With MS2, we obtain for Cl4O3SU2 (R3m, #160) (remark: doubtful: it includes the strain energy of another functional's geometry) a ΔE_f of -1.94 eV/atom.
As measured, bulk CuFSSr (P4/nmm) has a band gap of 3.1 eV. With HSE06 hybrid DFT, we obtain for CuFSSr(100) surface (P4/nmm, #129) (film thickness 5.8 Å) a calculated band gap of 2.05 eV.
Calculations on a neutral In vacancy (site 2 of 2) in In2Al3BAs6 (Cm) (36-atom cell, from the pure elements) with r2SCAN meta-GGA yield an energy of formation of 3.12 eV.
Calculations on the (110) surface of Ti-Ta-Mo-Rh compound TiTaMoRh (F-43m, #216) (film thickness 4.4 Å) with MGGAC yield a DOS within ~0.2 eV of E_F of 0.698 states/eV per atom.
With optPBE-vdW, we obtain for a Sb dopant on a Te site (SbTe) (site 1 of 2) in In4SSeTe2 (R3m, #160) (1-in-8 replacement) a substitutional energy of 1.25 eV.
Calculations on Ga substituting for In (site 2 of 2) in SrLa5In4 (P4/mmm) (1 in 16) with AM05 (remark: doubtful: it includes the strain energy of another functional's geometry) yield a substitutional energy of 0.02 eV.
With PBEsol+DMFT, we obtain for calcium rhodium palladium nitride (Ca2RhPdN) (P4/mmm, #123) a maximum PM-phase persistent d-shell moment of 0.056 Bohr magnetons and a highest instantaneous on-site magnetic moment of the d electrons of 1.169 Bohr magnetons.
Calculations on strontium aluminum oxide (SrAlO3) (Pm-3m, #221) with HSE06 hybrid DFT yield a calculated band gap of 0.00 eV.
Calculations on calcium magnesium mercury arsenide (Ca3MgHg4As4) (P1, #1) with HSE06 hybrid DFT yield a volume per atom of 25.5 Å³ per atom.
Calculations on BrCs2N3 (P4/mbm, #127) with WC (remark: doubtful: it includes the strain energy of another functional's geometry) yield a ΔE_f of -0.76 eV/atom.
With r²SCAN+D3(BJ)+SOC, we obtain for a neutral vacancy on the Br sublattice (VBr) (site 2 of 3) in Br5IZr2 (Amm2, #38) (relative to the pure elements, supercell of 32 atoms) (remark: doubtful: it includes the strain energy of another functional's geometry) an energy of formation of 4.16 eV.
With DD-PBE0, we obtain for scandium carbide (Sc4C3) (I-43d, #220) a calculated largest energy gap near the Fermi level of 0.651 eV and a calculated energy gap between occupied and unoccupied states of 0.651 eV.
Calculations on the (101) surface of hafnium titanium silicide (HfTiSi) (P4/nmm, #129) (film thickness 9.9 Å) with HSE06 hybrid DFT yield a DOS within ~0.2 eV of E_F of 0.686 states/eV per atom.
Calculations on a neutral vacancy on the Te sublattice (VTe) (site 5 of 6) in Mo3S2Te6W (Cm, #8) (supercell of 24 atoms) with HSE06 hybrid DFT yield a calculated energy gap between occupied and unoccupied states of 0.000 eV.
Calculations on a neutral Rh antisite on the Cu site (RhCu) (4-fold site) in rhodium copper sulfide (Rh3Cu3S8) (R-3m, #166) (supercell of 28 atoms) with r2SCAN meta-GGA yield a DOS within ~0.4 eV of E_F of 0.555 states/eV per atom.
With MACE-MPA-0 (machine-learned potential), we obtain for a neutral In interstitial in Pd8In2Bi (P4/mmm) (33-atom cell, from the pure elements) an energy of formation of -0.09 eV.
With PET-OMat-S (machine-learned potential), we obtain for the Mn-Pt-Al compound MnPt2Al (P4/mmm, #123) (remark: not the ground state) a volume per atom of 14.8 Å³ per atom.
Calculations on indium tin iodide (InSnI3) (C2/m, #12) with DFT-LDA yield a calculated smallest valence-to-conduction band gap at the same k-point of 1.553 eV.
With HSE06 hybrid DFT, we obtain for the Ba-Sr compound Ba5Sr2 (R-3m, #166) a DOS within ~0.2 eV of E_F of 1.116 states/eV per atom.
With TASK, we obtain for a Cr dopant on an Al site (CrAl) in chalcopyrite copper aluminum sulfide (1-in-10 replacement) a total magnetization of the cell of 3.01 Bohr magnetons and a maximum site-projected spin moment of 3.542 Bohr magnetons.
With r2SCAN meta-GGA, we obtain for an As dopant on a Se site (AsSe) (next to 1 Cd and 3 Mg) in magnesium cadmium zinc selenide (MgCdZnSe3) (P3m1, #156) (1-in-12 replacement) a substitutional energy of 2.83 eV.
Calculations on the (001) surface of Ag3Al (C2/c) (9.4 Å film) with r2SCAN meta-GGA (remark: doubtful) yield a DOS within ~0.2 eV of E_F of 0.298 states/eV per atom.
With r2SCAN meta-GGA, we obtain for Cd6MgS6Se2Zn (Fmm2, #42) a ΔE_f of -0.90 eV/atom.
Calculations on the Fe-Co compound Fe5Co3 (I4/mmm, #139) with HISS yield a DOS within ~0.2 eV of E_F of 0.232 states/eV per atom, a spin polarisation of the electronic states near the Fermi level of -14.90 % and a maximum site-projected spin moment of 3.197 Bohr magnetons.
Calculations on a Cr dopant on a Co site (CrCo) in double perovskite CoO6Sr2Te (1-in-4 replacement) with r²SCAN+rVV10 yield a total magnetization of the cell of 11.07 Bohr magnetons and a maximum site-projected spin moment of 2.539 Bohr magnetons.
With DFT (PBEsol), we obtain for a neutral vacancy on the Sc sublattice (VSc) (site 1 of 7) in Sc-Hf-Ti compound Sc14HfTi (Amm2, #38) (supercell of 32 atoms) a DOS within ~0.4 eV of E_F of 1.603 states/eV per atom.
With HSE06 hybrid DFT, we obtain for Hf substituting for Nb (next to 3 C and 3 N) in Zr3Nb2CN4 (Cm) (1 in 6) (remark: doubtful: it includes the strain energy of another functional's geometry) a substitutional energy of -1.09 eV.
Calculations on tungsten titanium oxide (WTi3O8) (C2/m, #12) with r2SCAN meta-GGA yield an a-axis lattice constant of 9.316 Å, a b-axis length of 5.919 Å and a cell length c of 4.654 Å.
With HISS, we obtain for a thin film exposing the (11-20) face of rubidium hexafluororuthenate(V) (≈8 Å thick, F → Br substitution at the outermost F sites) a net magnetization of 0.38 μB per atom.
With HSE06 hybrid DFT, we obtain for a Ge dopant on a Bi site (GeBi) in Bi6O12Te (R-3, #148) (16.7% Ge substitution) an a-axis lattice constant of 10.41 Å, a cell length c of 9.259 Å and a change in average atomic volume of -1.849 %.
Calculations on Ba substituting for Cs (site 1 of 2) in Cs3ReO4 (I-42m) (1 in 12) with B3PW91 yield a calculated largest energy gap near the Fermi level of 1.829 eV, a calculated energy gap between occupied and unoccupied states of 0.000 eV, a total magnetization of the cell of 1 Bohr magnetons and a maximum site-projected spin moment of 0.384 Bohr magnetons.
With optPBE-vdW, we obtain for MoN (P63/mmc) a DOS within ~0.4 eV of E_F of 0.465 states/eV per atom.